First-principles data

| compound | space group | case | theory | remark | result | observed |
|---|---|---|---|---|---|---|
| chalcopyrite CuInSe₂ | I4̄2d, no. 122 | - | PBEsol | - | mean atomic volume 24.1 Å3/atom | volume 24.30 Å³/atom (293 K, diffraction) |
| 1T-HfS₂ | - | biaxially strained by -1.5% in the (0001) plane | PBE+D3(BJ) | - | lowest zone-center optical phonon frequency (negative if imaginary) 153.5 cm^-1; mean electronic dielectric constant ε∞ 9.585; orientationally averaged refractive index in the long-wavelength limit 3.096 | unstrained HfS2 (P-3m1): electronic permittivity 6.2 (in the basal plane, infrared reflectivity), refractive index 2.49 |
| Sn₃S₄Se₂ | - | 2D form, in-plane strain: +1%, biaxial | HSE06@PBE | doubtful | electron affinity (EA) 4.88 eV | - |
| orthorhombic ordered Zr₀.₅Ti₀.₅TaSi₂ | Pmm2, no. 25 | - | MACE-MPA-0 (machine-learned potential) | - | mean atomic volume 16.0 Å3/atom | - |
| trigonal Al₃NPAs | P3m1, no. 156 | -1.2% [0001] uniaxial strain | LDA | - | energy difference ΔE with respect to the unstrained lattice 1.551 meV/atom; σ (uniaxial, tension positive) -2.378 GPa | - |
| SrIn2TiO6 | R32 | on the lattice of SrLa2TiO6 | LAK | - | hole eff. mass (directional harmonic avg.) 1.026 m_0 | - |
| Ti2SiGe3 | C222 | -1% biaxial strain in the (001) plane | PBEsol | - | calculated band gap 0.00 eV | - |
| triclinic Li₃Te₄VO₁₂ | P1, no. 1 | - | PBE | - | calculated direct gap Eg,dir 1.978 eV | - |